Simulation summary

DFT-r2SCAN run on MoCo3Si4 (R3), +1.5% biaxial strain in the (10-10) plane finished: unit-cell parameter c = 8.138 Å, crystallographic density D_x = 6.673 g/cm^3, ⟨d_NN⟩ = 2.313 Å, shortest Mo–neighbor distance in the first coordination shell = 2.405 Å, longest Mo bond length in the first coordination shell = 2.849 Å, ε_zz (z normal to the (10-10) plane) = -1.170 %
DFT-PBEsol run on BaSrO2 (P-6m2), -2% uniaxial strain along [11-20] finished: unit-cell parameter c = 6.379 Å, crystallographic density D_x = 5.908 g/cm^3, ⟨d_NN⟩ = 2.593 Å, shortest O–neighbor distance in the first coordination shell = 2.570 Å, longest O bond length in the first coordination shell = 2.692 Å, average transverse strain = 0.567 %
DFT-PBEsol run on Mn4GaGe3 (R3), +3.6% biaxial strain in the (10-10) plane finished: unit-cell parameter c = 8.512 Å, crystallographic density D_x = 7.883 g/cm^3, ⟨d_NN⟩ = 2.408 Å, shortest Ge–neighbor distance in the first coordination shell = 2.357 Å, longest Ge bond length in the first coordination shell = 3.042 Å, ε_zz (z normal to the (10-10) plane) = -2.607 %
DFT-PBEsol run on Fe2GaC (P-6m2), -1% biaxial strain in the (10-10) plane finished: unit-cell parameter c = 11.67 Å, crystallographic density D_x = 7.865 g/cm^3, ⟨d_NN⟩ = 2.056 Å, shortest Ga–neighbor distance in the first coordination shell = 2.547 Å, longest Ga bond length in the first coordination shell = 2.858 Å, ε_zz (z normal to the (10-10) plane) = 1.115 %
HSE06+D3 run on tetragonal HgF (I4/mmm), at 0.5 GPa (remark: doubtful: two programs disagree under rev-vdW-DF2) finished: unit-cell parameter c = 10.96 Å, ⟨d_NN⟩ = 2.147 Å, shortest F–neighbor distance in the first coordination shell = 2.147 Å, longest F bond length in the first coordination shell = 2.147 Å; vs experiment: HgF (I4/mmm) at ambient pressure: a = 3.673, c = 10.884 Å
HSE06+D3 run on C18H10Cl2N2 (P21/c) (remark: doubtful: two programs disagree under rVV10) finished: unit-cell parameter c = 7.948 Å; vs experiment: a = 14.73, b = 5.803, c = 7.654 Å (single crystal, 113 K, single-crystal X-ray diffraction, on the paper's own axes)
r2SCAN+D3(BJ) run on trigonal Ge3S4Te2 (P3m1), +1% biaxial strain in the (0001) plane (remark: doubtful) finished: unit-cell parameter c = 19.18 Å, ε_zz (z normal to the (0001) plane) = -0.798 %
DFT-PBEsol run on rhombohedral V3Mn4Si (R-3m), -2% uniaxial strain along [1-100] finished: unit-cell parameter c = 19.75 Å, crystallographic density D_x = 7.472 g/cm^3, ⟨d_NN⟩ = 2.381 Å, shortest V–neighbor distance in the first coordination shell = 2.365 Å, longest V bond length in the first coordination shell = 2.862 Å, average transverse strain = 0.599 %
r2SCAN+rVV10 run on RhSeBr (P3m1) (remark: doubtful: two programs disagree under rev-vdW-DF2) finished: unit-cell parameter c = 6.040 Å
DFT-PBEsol run on MgLi2SiS4 (I-42m) (remark: doubtful) finished: unit-cell parameter c = 10.92 Å
DFT-r2SCAN run on rhombohedral LiScPb2O6 (R3) (remark: doubtful: two programs disagree under PBEsol) finished: unit-cell parameter c = 14.60 Å
DFT-HSE06 run on rhombohedral NaIn4I5 (R-3m) (remark: doubtful: two programs disagree under PBEsol) finished: unit-cell parameter c = 60.80 Å
DFT-HSE06 run on beta-BeO, +3% biaxial strain in the (100) plane finished: unit-cell parameter c = 2.760 Å, crystallographic density D_x = 2.819 g/cm^3, ⟨d_NN⟩ = 1.644 Å, shortest O–neighbor distance in the first coordination shell = 1.644 Å, longest O bond length in the first coordination shell = 1.701 Å, ε_zz (z normal to the (100) plane) = -2.042 %; vs experiment: unstrained BeO (beta, tetragonal, P42/mnm): density 2.69 g/cm³; unstrained BeO (β, P42/mnm): a = 4.75, c = 2.74 Å (high-temperature phase, prepared at 2100 C, X-ray diffraction)
DFT-r2SCAN run on hexagonal AlB2 (P6/mmm), +3% uniaxial strain along [11-20] (remark: doubtful: the k-mesh, or the interpolation on it, may be too coarse) finished: unit-cell parameter c = 3.271 Å, shortest Al–neighbor distance in the first coordination shell = 2.372 Å, average transverse strain = -0.178 %; vs experiment: unstrained AlB2 (P6/mmm): a = 3.006, c = 3.254 Å (295 K, powder XRD)
DFT-r2SCAN run on Sr3Al2O6 (I4/mmm), +2.4% biaxial strain in the (100) plane finished: unit-cell parameter c = 20.70 Å, crystallographic density D_x = 4.707 g/cm^3, ⟨d_NN⟩ = 2.063 Å, shortest Al–neighbor distance in the first coordination shell = 1.812 Å, longest Al bond length in the first coordination shell = 1.947 Å, ε_zz (z normal to the (100) plane) = -2.340 %
r2SCAN+D3(BJ) run on Ta2WMoSe8 (P-6m2), +1.6% uniaxial strain along [11-20] finished: unit-cell parameter c = 25.87 Å, crystallographic density D_x = 8.184 g/cm^3, ⟨d_NN⟩ = 2.555 Å, shortest Ta–neighbor distance in the first coordination shell = 2.571 Å, longest Ta bond length in the first coordination shell = 2.586 Å, average transverse strain = -0.325 %
DFT-HSE06 run on B8 MgTe, +1% uniaxial strain along [1-100] finished: unit-cell parameter c = 6.819 Å, crystallographic density D_x = 4.823 g/cm^3, ⟨d_NN⟩ = 2.962 Å, shortest Mg–neighbor distance in the first coordination shell = 2.962 Å, longest Mg bond length in the first coordination shell = 2.981 Å, average transverse strain = -0.278 %; vs experiment: unstrained MgTe (wurtzite, P63mc): density 3.85 g/cm³
DFT-r2SCAN run on gamma-MoC (P-6m2), +1% uniaxial strain along [1-100] finished: unit-cell parameter c = 2.814 Å, crystallographic density D_x = 8.620 g/cm^3, ⟨d_NN⟩ = 2.194 Å, shortest C–neighbor distance in the first coordination shell = 2.194 Å, longest C bond length in the first coordination shell = 2.202 Å, average transverse strain = -0.200 %; vs experiment: unstrained MoC (simple hexagonal, P-6m2): a = 2.9, c = 2.81 Å; unstrained MoC (γ, hexagonal, P-6m2): density 8.65 g/cm³
DFT-r2SCAN run on tetragonal BaNiPdP4 (I-4m2), -1% uniaxial strain along [100] finished: unit-cell parameter c = 5.893 Å, crystallographic density D_x = 5.404 g/cm^3, ⟨d_NN⟩ = 2.392 Å, shortest Ba–neighbor distance in the first coordination shell = 3.268 Å, longest Ba bond length in the first coordination shell = 3.784 Å, average transverse strain = 0.536 %
DFT-r2SCAN run on tetragonal Lu3PdNi2 (P4/mmm), -1% biaxial strain in the (100) plane finished: unit-cell parameter c = 9.958 Å, crystallographic density D_x = 11.42 g/cm^3, ⟨d_NN⟩ = 2.851 Å, shortest Lu–neighbor distance in the first coordination shell = 2.834 Å, longest Lu bond length in the first coordination shell = 3.506 Å, ε_zz (z normal to the (100) plane) = 1.006 %
DFT-PBEsol run on tetragonal Li2CdGeS4 (I-42m) (remark: doubtful) finished: unit-cell parameter c = 11.11 Å
DFT-PBEsol run on rhombohedral perovskite KNbO3, +2% biaxial strain in the (10-10) plane finished: unit-cell parameter c = 7.085 Å, crystallographic density D_x = 4.537 g/cm^3, ⟨d_NN⟩ = 2.064 Å, shortest O–neighbor distance in the first coordination shell = 1.873 Å, longest O bond length in the first coordination shell = 2.221 Å, ε_zz (z normal to the (10-10) plane) = -1.262 %; vs experiment: unstrained KNbO3 (orthorhombic, Amm2): density 4.621 g/cm³ (single crystal)
r2SCAN+rVV10 run on trigonal Pb2Zn2SeTe3 (P3m1) (remark: doubtful: two programs disagree under rev-vdW-DF2) finished: unit-cell parameter c = 18.63 Å
DFT-r2SCAN run on tetragonal MoZn (I4/mmm), +1% biaxial strain in the (100) plane finished: unit-cell parameter c = 12.05 Å, crystallographic density D_x = 8.915 g/cm^3, ⟨d_NN⟩ = 2.647 Å, shortest Zn–neighbor distance in the first coordination shell = 2.649 Å, longest Zn bond length in the first coordination shell = 3.162 Å, ε_zz (z normal to the (100) plane) = -0.733 %
DFT-r2SCAN run on trigonal LaRh2O6 (P-31m), -1.2% biaxial strain in the (10-10) plane finished: unit-cell parameter c = 5.076 Å, crystallographic density D_x = 6.168 g/cm^3, ⟨d_NN⟩ = 2.010 Å, shortest La–neighbor distance in the first coordination shell = 2.407 Å, longest La bond length in the first coordination shell = 2.424 Å, ε_zz (z normal to the (10-10) plane) = 1.318 %
DFT-r2SCAN run on tetragonal Zr3Au5 (P4/mmm) (remark: doubtful) finished: unit-cell parameter c = 12.08 Å
DFT-r2SCAN run on rhombohedral Pd2S3 (R-3) (remark: doubtful) finished: unit-cell parameter c = 17.05 Å
DFT-HSE06 run on stannite Cu2CdSnS4 (I-42m), -1% uniaxial strain along [100] finished: unit-cell parameter c = 10.95 Å, crystallographic density D_x = 4.701 g/cm^3, ⟨d_NN⟩ = 2.375 Å, shortest Cu–neighbor distance in the first coordination shell = 2.340 Å, longest Cu bond length in the first coordination shell = 2.341 Å, average transverse strain = 0.397 %; vs experiment: unstrained Cu2CdSnS4 (I-42m): a = 5.586, c = 10.83 Å (298 K); unstrained Cu2CdSnS4 (tetragonal, I-42m): density 4.77 g/cm³ (calculated from X-ray cell)
DFT-r2SCAN run on hexagonal YRu3Si2 (P6/mmm), +2% biaxial strain in the (10-10) plane finished: unit-cell parameter c = 3.670 Å, crystallographic density D_x = 7.609 g/cm^3, ⟨d_NN⟩ = 2.547 Å, shortest Si–neighbor distance in the first coordination shell = 2.420 Å, longest Si bond length in the first coordination shell = 2.444 Å, ε_zz (z normal to the (10-10) plane) = -1.847 %
DFT-r2SCAN run on BaMgCu2P2 (P-3m1), +3% biaxial strain in the (10-10) plane finished: unit-cell parameter c = 8.062 Å, crystallographic density D_x = 4.991 g/cm^3, ⟨d_NN⟩ = 2.571 Å, shortest Cu–neighbor distance in the first coordination shell = 2.342 Å, longest Cu bond length in the first coordination shell = 2.391 Å, ε_zz (z normal to the (10-10) plane) = -1.875 %
DFT-r2SCAN run on tetragonal ordered BaZn3.5Cd0.5 (P-4m2) (remark: doubtful) finished: unit-cell parameter c = 11.07 Å
HSE06+D3 run on monoclinic C14H12F4At2N2 (P21/c) (remark: doubtful: two programs disagree under rVV10) finished: unit-cell parameter c = 13.83 Å